First-principles data

* VInSr₂O₆ (space group #225), +2.25% [110]/[001] shear strain: PW91 hole effective mass m_h* harmonically averaged over directions 1.271 m0
* Cu₃NiPt₂ (space group #164), +2% (0001) biaxial strain, out-of-plane dimension fixed: PBE total magnetic moment per atom 0.16 μB per atom
* ScGaGeSiO7 (space group P1), -3% biaxial strain in the (001) plane, other dimensions held: HSE06 calculated bandgap 6.23 eV
* AlN (space group #216): SevenNet-l3i5 (machine-learned potential) average volume per atom 10.7 Å³ per atom; vs measured: AlN (P63mc): volume 10.43 Å³/atom (diffraction)
* InSbNP (space group P3m1), -1% biaxial strain in the (0001) plane: PBE+D3(BJ) strain-induced change in total energy 3.048 meV atom⁻¹, average in-plane stress (σ_xx + σ_yy)/2 (tensile > 0) -2.152 GPa
* NbW₂VS₈ (space group #25), +0.8% (010) biaxial strain: PBE+D3(BJ) total magnetic moment per atom 0.11 μB per atom
* D022 TaAl3 (space group I4/mmm): vdW-DF-cx average volume per atom 15.8 Å³ per atom; vs measured: volume 15.75 Å³/atom (293 K, diffraction)
* AgSb2Au (space group Cmmm): PBE average volume per atom 23.9 Å³ per atom
* Sb2S3, sheet, -1% biaxial strain in its plane: PBE electron affinity (EA) 4.68 eV
* Ga₃PAs₂ (space group #44): PBEsol+D3(BJ) E_f -0.31 eV/atom
* BAl₂NP₂ (space group #156): vdW-DF-C09 E_f -0.61 eV/atom
* ZrAlN₂ (space group #166): PET-MAD-S 1.6 (machine-learned potential) (remark: without LO-TO splitting) highest phonon wavenumber at q = 0 (without LO–TO splitting) 734 cm-1
* ordered Cd₀.₂₅Hg₀.₇₅I₂ (space group #111): PBE+D3(BJ) hole effective mass m_h* harmonically averaged over directions 0.484 m0
* chalcopyrite GaAgS₂: PBE average volume per atom 22.2 Å³ per atom; vs measured: volume 21.15 Å³/atom (diffraction)
* PdCs₂Cl₄ (space group #123): PBE mass density 3.115 g/cm3, mean NN distance 2.698 angstrom, a-axis length 7.599 angstrom, length of lattice vector c 4.746 angstrom, avg. NN distance at the Cs site (8 neighbors) 3.602 angstrom; vs measured: density 3.39 g/cm³ (tetragonal), a = 7.53, c = 4.65 Å (tetragonal, X-ray diffraction)
* β-GaSe: r2SCAN calculated bandgap 1.29 eV; vs measured: band gap 2.01 eV (295 K, photoluminescence peak)